{"formula": "rock-salt PbTe", "sg": "Fm-3m", "xc": "DFT (LDA)", "shear modulus (Hill average) [GPa]": 29.34, "Young's modulus (Hill average) [GPa]": 73.37, "elastic constant C11 [GPa]": 137.8, "elastic constant C12 [GPa]": 4.55, "elastic constant C44 [GPa]": 15.69, "Poisson's ratio (Hill average)": 0.250, "expt.": "shear modulus = 22 GPa (cubic, 293 K, polycrystal average from single-crystal data), Young's modulus = 56.9 GPa, C11 = 105.3 GPa (rock salt, 300 K), C12 = 7 GPa (single crystal, 300 K), C44 = 13 GPa (302 K, ultrasonic pulse-echo), Poisson's ratio = 0.28 (rock salt, ultrasonic sound velocity)"}